Computed values

wurtzstannite copper zinc silicon selenide, Pb dopant on a Si site (PbSi), substitution level 1/4 by DFT-PBEsol -> calculated largest energy gap near the Fermi level 0.345 eV, calculated HOMO-LUMO gap 0.000 eV; vs observed: Cu2ZnSiSe4 (Pmn21): band gap = 2.35 eV (roughly, a direct gap, at room temperature, by electrolyte electroreflectance, on a single crystal)